At the r2SCAN+rVV10 level, ordered TaGa$_{2.5}$Al$_{0.5}$ (I$\bar{4}$m2, #119) shows a volumetric mass density of 9.89 g/cm^3, an energy relative to competing phases of 112 meV/atom, an E$_{coh}$ of 4.60 eV/atom and a density of states at the Fermi energy of 0.36 per eV per atom.
According to r²SCAN, Mo1 Si1 Tb1 (Pmmn, #59) (remark: 4f moments left out; the magnetic order is undecided) has a net spin moment of 0.00 Bohr magnetons per atom.
According to r²SCAN, the As1 B2 P1 (001) surface (I$\bar{4}$2d, #122) has an E$_{surf}$ of 2.02 J/m2.
At the HSE06 level, SnGeO4 (P2/c) shows a calculated smallest direct band-gap energy E$_g$,dir of 3.53 eV and a calculated band gap with SOC of 3.53 eV.
According to r2SCANh, Al2 Ce1 N3 (Cmc2$_1$, #36) has a formation energy of -1.62 eV/atom.
At the HSE06 level, Br40 C8 Ca3 Pr22 (P$\bar{1}$, #2) (remark: 4f levels left out) shows a calculated band-gap energy of 2.35 eV.
At the r2SCAN+rVV10 level, CsC8Te (P21/c) shows a net spin moment of 0.00 Bohr magnetons per atom.
At the r²SCAN level, Ag1 Ir1 La2 (P2$_1$/m, #11) shows a modulus of rigidity of 16 GPa and a Young's modulus of 45 GPa.
According to r²SCAN, the Cu2 Mg1 S1 Se3 Si1 (001) surface (Cm, #8) (remark: may be polar) has an E$_{surf}$ of 1.02 J/m2.
According to HSE06, Ba1 La1 N2 O3 Si1 Y1 (Fmmm, #69) has a calculated smallest direct band-gap energy E$_g$,dir of 2.97 eV and a calculated band gap with SOC of 2.78 eV.
According to r2SCAN+rVV10, C1 S1 Se1 Ta2 (P6$_3$mc, #186) has a formation energy of -0.95 eV/atom.
According to r²SCAN, Cu3 P1 S2 Se2 (Pmn2$_1$, #31) has a bulk modulus B$_0$ of 79 GPa.
At the r²SCAN level, As4 Ge3 Pt7 Ti6 (R3, #146) shows a calculated smallest direct band-gap energy E$_g$,dir of 1.27 eV.
At the r2SCAN+rVV10 level, Al1 Li1 Pt2 (I4/mmm, #139) shows a cell volume per atom of 13.2 Å³ per atom.
According to r²SCAN, N3 Sc1 Si1 Sr1 Ti3 (Cmcm, #63) has a formation energy of -1.48 eV/atom.
According to r²SCAN, Ag1 Au1 O4 Y2 (P$\bar{6}$m2, #187) has a modulus of rigidity of 29 GPa and a Young's modulus of 81 GPa.
At the r²SCAN level, C4 N1 Ti5 (I4/m, #87) (slab: large) shows a meta-GGA (r2SCAN) adsorption energy for *H of -0.28 eV.
According to r²SCAN, C10 In1 N20 Zn9 (P1, #1) has a formation energy of -0.12 eV/atom.
At the PBEsol level, Au4 C6 Nb2 Ta7 (P2/m, #10) shows a calculated band-gap energy of 0.00 eV.
At the r²SCAN level, Ga1 Ni6 Si1 (P4/mmm, #123) shows a volumetric mass density of 8.71 g/cm^3, an energy relative to competing phases of -2 meV/atom, an E$_{coh}$ of 4.77 eV/atom and a density of states at the Fermi energy of 0.62 per eV per atom.
At the r²SCAN level, PdSc4Ge3O14 (R-3m) shows a calculated band-gap energy of 2.79 eV.
At the HSE06 level, sodium indate (R$\bar{3}$m, #166) shows a calculated band-gap energy of 3.59 eV. Experiment gives it a band gap of 3.9 eV (rhombohedral delafossite, powder, diffuse reflectance spectroscopy).
According to r2SCAN+rVV10, the (201) surface of Al5As3Se3 (Cm) has an E$_{surf}$ of 0.75 J/m2.
According to HSE06, La3 O12 Sb5 (I$\bar{4}$3m, #217) has a calculated band-gap energy of 4.31 eV.
At the HSE06 level, Cs8K4SiTe3F10 (I4/mmm) shows a calculated smallest direct band-gap energy E$_g$,dir of 2.89 eV, a calculated band gap with SOC of 2.70 eV, a volumetric mass density of 3.95 g/cm^3 and an energy relative to competing phases of 47 meV/atom.
According to PBEsol, the (0001) surface of CoRh4Pd2 (R-3m) has a workfunction of 5.21 eV.
According to LDA, Al4 Er1 Ge2 Ni1 (R$\bar{3}$m, #166) has a volumetric mass density of 5.69 g/cm^3, an energy relative to competing phases of -35 meV/atom and a density of states at the Fermi energy of 0.19 per eV per atom.
At the r2SCAN+rVV10 level, CsTi3Pb2Bi3 (P-3m1) shows a volumetric mass density of 7.91 g/cm^3, an energy relative to competing phases of 25 meV/atom, an E$_{coh}$ of 3.56 eV/atom and a density of states at the Fermi energy of 0.45 per eV per atom.
At the r²SCAN level, As1 Pt8 Sr2 (Amm2, #38) shows a cell volume per atom of 19.1 Å³ per atom.
At the PBE0 level, LiTl11Pa4F32 (Imm2) shows a calculated band-gap energy of 5.27 eV.
At the r²SCAN level, LiSi2P3 (Cmc21) shows a volumetric mass density of 2.26 g/cm^3, an energy relative to competing phases of -5 meV/atom and an E$_{coh}$ of 3.89 eV/atom.
According to r²SCAN, CaAl2Si2-type BaMg2As2 (P-3m1) has a modulus of rigidity of 37 GPa and a Young's modulus of 88 GPa.